With DFT-PBEsol, we obtain for Fe13Si2 in C2/m, monoclinic a mean atomic volume of 10.7 Å^3/atom.
With DFT-r2SCAN, we obtain for CuAgHgSiSe2Te2 in Aem2 a mean atomic volume of 26.9 Å^3/atom.
With DFT-r2SCAN, we obtain for SiGe4C3 in I-42m, tetragonal a mean atomic volume of 14.1 Å^3/atom.
Calculations on ScCuAlIn in Pmmm, orthorhombic with DFT-PBEsol yield a mean atomic volume of 17.4 Å^3/atom.
With r2SCAN+rVV10, we obtain for Hf2CoSn in P2_1/m, monoclinic a mean atomic volume of 19.2 Å^3/atom.
With DFT-r2SCAN, we obtain for La4Ni8AgAuSb6 in I-42m, tetragonal a mean atomic volume of 19.7 Å^3/atom.
With DFT-r2SCAN, we obtain for ordered AgAl0.25In0.25Ga0.5S2 in C2/m, monoclinic a mean atomic volume of 21.1 Å^3/atom.
With MEAM (force field), we obtain for Pt2Cu in P6_3/mmc, hexagonal a mean atomic volume of 14.2 Å^3/atom.
With HISS, we obtain for Ni6CuAgSnPb11 in Pm a mean atomic volume of 21.5 Å^3/atom.
With LDA+SOC, we obtain for Y2TeSe in P4mm a mean atomic volume of 25.0 Å^3/atom.
Calculations on MgWRh2 in P4/mmm, tetragonal with DFT-PBEsol yield a mean atomic volume of 14.7 Å^3/atom.
Calculations on Zr2PdGa in P4/mmm with r2SCAN+SOC yield a mean atomic volume of 18.3 Å^3/atom.
With DFT-HSE06, we obtain for InSnO2 in C2/m, monoclinic a mean atomic volume of 15.7 Å^3/atom.
Calculations on NbW5CN5 in Pm with PET-MAD-S 1.6 (machine-learned potential) yield a mean atomic volume of 10.3 Å^3/atom.
With PET-MAD-S 1.6 (machine-learned potential), we obtain for Y6PdBi2 in P-62m, hexagonal a mean atomic volume of 28.4 Å^3/atom.
With r2SCAN+SOC, we obtain for Ti2Pt6Cu3Ag in Cm, monoclinic a mean atomic volume of 14.4 Å^3/atom.
With r2SCAN+D3(BJ)-ATM, we obtain for CaCuAl in Pnma a mean atomic volume of 19.4 Å^3/atom.
With WC, we obtain for Na3YCl6 in R-3, rhombohedral a mean atomic volume of 26.4 Å^3/atom. Experimentally, Na3YCl6 (P21/c) has a volume of 25.23 Å³/atom (293 K, diffraction).
With DFT-r2SCAN, we obtain for Sc3PtZn3Si2 in P-62m, hexagonal a mean atomic volume of 16.8 Å^3/atom.
With MACE-MPA-0+D3(BJ) (machine-learned potential), we obtain for CuGeO3 in C2/m (remark: not the ground state) a mean atomic volume of 11.9 Å^3/atom. Experiment gives CuGeO3 (Pmma) a volume of 11.98 Å³/atom (diffraction).
With r2SCAN+D3(BJ), we obtain for ZrSiTe in P4/nmm, tetragonal a mean atomic volume of 22.3 Å^3/atom. Experiment gives it a volume of 21.66 Å³/atom (295 K, diffraction).
Calculations on Co4CuAgSn8 in C2/m, monoclinic with DFT-r2SCAN yield a mean atomic volume of 19.0 Å^3/atom.
Calculations on LuSeO3Cl in Pnma, orthorhombic with DFT-r2SCAN yield a mean atomic volume of 17.8 Å^3/atom.
With PET-OMat-S (machine-learned potential), we obtain for ordered FeIn0.125Ga0.125Al0.75 in Fmmm, orthorhombic a mean atomic volume of 12.4 Å^3/atom.
Calculations on Pd7BiAs2 in Fmmm with DFT-r2SCAN yield a mean atomic volume of 17.1 Å^3/atom.
With DFT-HSE06, we obtain for Mg3SeS2 in Pm, monoclinic a mean atomic volume of 23.8 Å^3/atom.
Calculations on Ta2V2CrMn in P4mm with PET-OMat-S (machine-learned potential) yield a mean atomic volume of 14.2 Å^3/atom.
With DFT-r2SCAN, we obtain for Ir2Cu2S5O in P1, triclinic a mean atomic volume of 16.2 Å^3/atom.
Calculations on LiCdInTe3 in P1, triclinic with r2SCAN+D4 yield a mean atomic volume of 33.4 Å^3/atom.
Calculations on Ba2HfO4 in I4/mmm with r2SCAN+D3(BJ) yield a mean atomic volume of 16.6 Å^3/atom.
With DFT-r2SCAN, we obtain for Ti5In in P-62m, hexagonal a mean atomic volume of 17.9 Å^3/atom.
Calculations on HfWTi2O8 in Cmmm with r2SCAN+D3(BJ)-ATM yield a mean atomic volume of 11.1 Å^3/atom.